Calculated properties

tetragonal strontium hafnium tin oxide Sr₂HfSnO₆ in P4/mmm, at 3 GPa
functional: HSE06@PBE
calculated band gap: 4.3 eV

orthorhombic bismuth titanium indium oxide Bi₂TiInO₆ in Amm2
functional: DFT (PBEsol)
calculated band gap: 0.0 eV

InPbTe in R-3m
functional: r2SCAN+rVV10
calculated band gap: 0.0 eV

In5PAs2Sb2 in R3m, +3% biaxial strain in the (0001) plane, other dimensions held
functional: DFT (PBE)
calculated band gap: 0.0 eV

cubic potassium tantalum oxide KTaO₃ in Pm3̄m, at 4 GPa
functional: HSE03
calculated band gap: 3.3 eV
experiment: KTaO3 (perovskite, Pm-3m) at ambient pressure: band gap 3.6 eV

NbCoSn half-Heusler, -0.75% biaxial strain in the (001) plane
functional: DFT (PBE)
calculated band gap: 1.0 eV

Cd3PbS3Se in P3m1
functional: HSE06 hybrid DFT
calculated band gap: 2.0 eV

orthorhombic intermetallic NbTi in Cmmm, on the lattice of NbMn
functional: DFT (PBEsol)
calculated band gap: 0.0 eV

trigonal InGaSbAs₃ in P3m1
functional: HSE06 hybrid DFT
calculated band gap: 0.0 eV

WMoS4 in P-3m1
functional: DFT (PBE)
calculated band gap: 0.9 eV
experiment: WMoS4 (alloy, P63/mmc): band gap 1.4 eV (photoluminescence at ambient conditions)

cubic cesium palladium fluoride Cs₂PdF₆ in Fm3̄m, +2% uniaxial strain along [111]
functional: HSE06@PBE
calculated band gap: 4.5 eV

PtSb in P63/mmc, started as wurtzite
functional: r2SCAN meta-GGA
calculated band gap: 0.0 eV
experiment: PtSb (B8_1, P63/mmc): band gap 0 eV (a metal, no gap)

monoclinic yttrium gallium aluminum nitride YGa₂AlN₄ in Pm, +1.6% uniaxial strain along [100]
functional: DFT (PBEsol)
calculated band gap: 1.4 eV

trigonal lanthanum yttrium oxide LaYO₃ in P3̄m1, +3% biaxial strain in the (0001) plane, other dimensions held
functional: DFT (PBEsol)
calculated band gap: 3.8 eV

B20 RuGe in P213, +1.5% biaxial strain in the (001) plane
functional: DFT-LDA
remark: doubtful: the gap is so narrow that the bands may be crossed or inverted
calculated band gap: 0.0 eV
experiment: unstrained RuGe (B20 cubic, P213): band gap 0.15 eV (ceramic, electrical resistivity)

hexagonal BN in P6̄m2, at 4 GPa
functional: r2SCAN+rVV10
calculated band gap: 4.9 eV
experiment: BN (P-6m2) at ambient pressure: optical gap 6.04 eV (deep-UV cryogenic micro-photoluminescence of the exciton)

TiMoS3Se in P3m1
functional: GFN1-xTB (tight binding)
remark: doubtful: it relaxed to a cell whose proportions differ from the given one's by over 8%
calculated band gap: 0.0 eV

wurtzite AlAs
functional: PBE0@PBE
calculated band gap: 3.0 eV
experiment: AlAs (F-43m): band gap 2.16 eV

orthorhombic Si₂N₂O in Cmc2₁, +1% uniaxial strain along [100]
functional: HSE06@PBE
calculated band gap: 6.3 eV

orthorhombic Hg₃SSeTe in Imm2
functional: PBE+D3(BJ)
calculated band gap: 0.0 eV

monoclinic GeSi₂O₆ in C2, +2% uniaxial strain along [001]
functional: GW (G0W0@PBEsol)
calculated band gap: 7.6 eV

orthorhombic In₂AlAsSb₂ in Imm2, at 1.5 GPa
functional: HSE06@PBE
calculated band gap: 0.7 eV

rhombohedral Cd₂SSe in R3̄m
functional: r2SCAN+rVV10
calculated band gap: 0.2 eV

orthorhombic hafnium tin oxide HfSn₃O₈ in Fmm2, at 3 GPa
functional: HSE06@PBE
calculated band gap: 4.6 eV

trigonal Ge₂Ga₂O₅ in P3̄m1
functional: HSE06 hybrid DFT
calculated band gap: 1.4 eV

Mg2SO in P4/mmm, +0.5% biaxial strain in the (001) plane
functional: HSE06@PBE
calculated band gap: 4.6 eV

PbSiP2 in P3m1
functional: GW (G0W0@PBE)
calculated band gap: 0.6 eV

trigonal gold bismuth sulfide AuBiS₂ in P3m1, on the lattice of AuInS2
functional: r2SCAN meta-GGA
calculated band gap: 0.0 eV

HfSiO4 in P21/c
functional: DFT (PBEsol)
calculated band gap: 3.0 eV
experiment: HfSiO4 (amorphous): band gap 6.0 eV

tetragonal titanium oxide TiO₂ in P4₂/nmc
functional: HSEsol
calculated band gap: 3.9 eV
experiment: TiO2 (phase not stated): band gap 3.0 eV (bulk)

rhombohedral PtSTe in R3m
functional: optB88-vdW
calculated band gap: 0.0 eV

cubic diamond (C), +1.8% shear strain between [110] and [001]
functional: PBEsol0
calculated band gap: 5.9 eV
experiment: unstrained C (diamond, Fd-3m): band gap 5.47 eV